Calculated properties

compound, symmetry, case, method, remark, result, measured
beta-Li3N, P63/mmc, start: r²SCAN, G0W0@r²SCAN, -, "minimum over k of Ec(k) − Ev(k) in r2SCAN-based G0W0 3.82 eV; ΔEg (direct minus fundamental, G0W0 from r²SCAN) 1.03 eV", -
YFeCo2, R-3m, -, GGA-PBE, -, theoretical density 7.34 g/cm^3; energy relative to competing phases -21 meV/atom; cohesive energy (E_coh) 4.96 eV atom⁻¹; DOS(EF) 0.93 per eV per atom, -
hexagonal Ni₃Mo₂P, "P6₃/mmc, #194", -, r²SCAN, -, formation energy -0.32 eV atom⁻¹, -
cubic CdPd₄Zr₃, "Im3̄m, #229", (110) surface plane, r²SCAN, -, surface formation energy 1.26 J/m2, -
rhombohedral TlNaO₂, "R3̄m, #166", -, AFQMC on cohesion (with the RPA's size correction), -, auxiliary-field QMC cohesive energy E_coh 3.47 eV atom⁻¹; fraction of the cohesive energy due to electron correlation 57 %, -
orthorhombic TaThN₃, "Pnma, #62", species: O2, r²SCAN, -, energy release (−ΔE) on reactive uptake of O₂ 7.42 eV per molecule; first-step gravimetric O₂ capacity 7.0 %, -
ScCuSn, P63mc, -, optB86b-vdW, -, V/N 18.9 Å3/atom, -
cubic U₃Sb₄, "I4̄3d, #220", -, r²SCAN, the crystal is unstable, −ΔE_rxn with H2O(s) 2.98 eV per molecule, -
hexagonal VMnMgTe₃, "P6̄m2, #187", "double counting: following, kelvin: 600", PBEsol+DMFT at 600 K, -, proportion of states on the magnetic ions at that gap's poorer edge 36 %, -
orthorhombic Rb₄N₈S₂, "Pmm2, #25", -, r²SCAN+rVV10, -, magnetic moment 0.00 μ_B/atom, -
trigonal bismuth tellurochloride, "P3m1, #156", -, HSE, -, calculated bandgap 1.89 eV, "BiTeCl (P63mc): band gap = 0.77 eV (an absorption edge that doping may raise slightly, at 5 K, by infrared transmission, on thin flakes)"
tetragonal Ba₇O₁₂, "I4mm, #107", -, GW (G0W0@HSE06), -, calculated bandgap 3.31 eV, -
monoclinic RhRuP₂O₈, "C2/m, #12", -, r²SCAN, the magnetic order is undecided, maximum local magnetic moment 0.61 Bohr magnetons; μ_0M_s 0.09 T; energetic preference for ferromagnetism over the lowest-lying alternative ordering 0.0 meV per magnetic atom, -
hexagonal Mg₃LaSb₃, "P6₃/mmc, #194", -, r²SCAN+rVV10, -, theoretical density 4.44 g/cm^3; energy relative to competing phases 18 meV/atom; cohesive energy (E_coh) 3.35 eV atom⁻¹, -
monoclinic VCaN₂, "P2₁/m, #11", -, r²SCAN, -, theoretical density 3.96 g/cm^3; energy relative to competing phases 85 meV/atom; cohesive energy (E_coh) 5.40 eV atom⁻¹, -
hexagonal LuNaO₂, "P6₃/mmc, #194", -, r²SCAN, -, formation energy -3.03 eV atom⁻¹, -